Calculated properties

Compound & Space group & System & lab value & Method & Result \\
\hline
BaCa$_2$Sb$_2$ & P$\bar{3}$m1 & - & - & r2SCAN+rVV10 & enthalpy of formation -1.28 eV atom⁻¹ \\
ScFeMnO₄ & Imma & - & - & DFT (r2SCAN) & atomic volume 11.3 Å³ per atom \\
CsBi & P3$_1$21 & - & - & DFT (PBE) & computed VBM–CBM gap 0.63 eV \\
molybdenum trichloride & P$\bar{6}$2m & - & MoCl3 (C2/c): volume 22.32 Å³/atom (diffraction) & vdW-DF3-opt2 & atomic volume 23.9 Å³ per atom \\
phosphorus trioxide & Cmcm & - & - & r2SCAN+D4 & computed VBM–CBM gap 4.30 eV \\
VReCl$_6$ & P312 & - & - & hybrid DFT (HSE06) & atomic volume 27.9 Å³ per atom \\
CsBiFe$_2$O$_5$ & P2/c & - & - & r2SCAN+U & density 6.23 g/cm3; energy above the convex hull of competing phases 5 meV atom⁻¹ \\
CsCl-type LiTl & - & - & formation enthalpy -53.6 kJ/mol, or -0.278 eV/atom (B2) & the RPA on formation and cohesion (on PBEsol's orbitals) & formation energy E$_f$ at the RPA level -0.22 eV atom⁻¹; RPA cohesive energy 2.02 eV atom⁻¹ \\
CrRuF$_7$ & P2$_1$/m & - & - & r2SCAN+U & largest atomic magnetic moment 2.21 μ_B; saturation magnetisation μ_0M_s 0.00 T; magnetic energy difference ΔE = E$_{other}$ − E$_{FM}$ (lowest-energy other order) -24 meV per magnetic atom \\
Ti$_2$PS & P6$_3$/mmc & - & - & DFT (PBE) & shear modulus G 79.2 GPa; Young's modulus 197 GPa \\
Sr$_2$LuPaO$_6$ & P2$_1$/c & - & - & hybrid DFT (HSE06) & computed VBM–CBM gap 5.36 eV \\
NaGeB$_3$ & Cm & - & - & DD-RSH-CAM with spin-orbit coupling & computed VBM–CBM gap 2.56 eV \\
SrCaCo4As4 & P4/mmm & - & - & DFT (r2SCAN) & B$_0$ 80 GPa \\
orthorhombic YFeO3 & Pnma & - & band gap 2.6 eV (n-type) & r2SCAN+rVV10 & computed direct band gap 1.64 eV \\
KLi$_2$(OH)$_3$ & P2$_1$/m & - & - & hybrid DFT (HSE06) & computed VBM–CBM gap 6.62 eV \\
boron thiophosphate & I222 & start: r²SCAN & BPS4 (alloy, Ibam): band gap 3.3 eV (UV-vis-NIR spectroscopy) & G₀W₀@r2SCAN & minimum direct G0W0 band gap (r2SCAN starting point) 4.11 eV; energy difference between the lowest direct and fundamental quasiparticle gaps (G₀W₀, r²SCAN starting point) 0.20 eV \\
Mn₂YP₂ & I4/mmm & - & - & DFT (r2SCAN) & largest atomic magnetic moment 2.89 μ_B; saturation magnetisation μ_0M_s 0.00 T; absolute value of the spin polarization at E$_F$ 0.0 %; magnetic energy difference ΔE = E$_{other}$ − E$_{FM}$ (lowest-energy other order) -16.9 meV per magnetic atom \\
PrPdSb$_2$ & P4/nmm & - & volume 24.59 Å³/atom (diffraction) & r2SCAN+rVV10 & atomic volume 25.0 Å³ per atom \\
Sr$_2$AuP$_2$ & P6$_3$/mmc & - & - & DFT (PBE) & net spin moment 0.00 μ_B/atom \\
zirconium carbosulfide MAX phase & - & - & density 6.2 g/cm³ & DFT (r2SCAN) & density 6.06 g/cm3; cohesive energy 7.04 eV atom⁻¹; total density of states (TDOS) at E$_F$ 0.18 per eV per atom \\
CsLuSe$_2$ & P$\bar{6}$m2 & - & - & r2SCAN+rVV10 & atomic volume 30.4 Å³ per atom \\
TlBiTe2 & P63/mmc & - & - & hybrid DFT (HSE06) & computed VBM–CBM gap 0.94 eV \\
BaZn$_5$P$_4$ & R3m & - & - & r2SCAN+rVV10 & density 4.92 g/cm3; energy above the convex hull of competing phases 65 meV atom⁻¹; cohesive energy 2.97 eV atom⁻¹ \\
ZrCd & P4/nmm & - & - & derived from the RPA on formation and cohesion (on PBEsol's orbitals) & compound formation energy per cadmium atom in the random phase approximation -0.27 eV \\
vanadium(II) bromide & P$\bar{3}$m1 & - & - & r2SCAN+rVV10 & largest atomic magnetic moment 2.52 μ_B; saturation magnetisation μ_0M_s 0.00 T; magnetic energy difference ΔE = E$_{other}$ − E$_{FM}$ (lowest-energy other order) -35 meV per magnetic atom \\
Y$_2$NbReN$_6$ & R3 & - & - & DD-r2SCANH with spin-orbit coupling & computed VBM–CBM gap 1.93 eV \\
AgFeS2 & R3m & - & - & DFT (r2SCAN) & enthalpy of formation -0.32 eV atom⁻¹ \\
LaHS & P6$_3$/mmc & - & - & DD-r2SCANH with spin-orbit coupling & computed VBM–CBM gap 3.53 eV \\
silver(II) oxide & R$\bar{3}$ & - & - & DFT (r2SCAN) & largest atomic magnetic moment 0.10 μ_B; saturation magnetisation μ_0M_s 0.02 T; absolute value of the spin polarization at E$_F$ 15 %; magnetic energy difference ΔE = E$_{other}$ − E$_{FM}$ (lowest-energy other order) 0.0 meV per magnetic atom \\
cubic sodium bismuthide & - & - & - & r2SCAN+rVV10 & net spin moment 0.00 μ_B/atom \\
LaPtCd2 & Cmcm & compare: mixture & - & PBEsol against the same mixture & formation energy with respect to competing phases (PBEsol) -29 meV atom⁻¹ \\
TiBeSi & P-6m2 & - & - & DFT (PBE) & atomic volume 12.7 Å³ per atom \\